Pr6Ti2O6S7 (P21/m): theory against experiment

Volume
- calculated, DFT-r2SCAN: 18.68 Å³/atom
- lab: 18.28 Å³/atom (153 K, diffraction)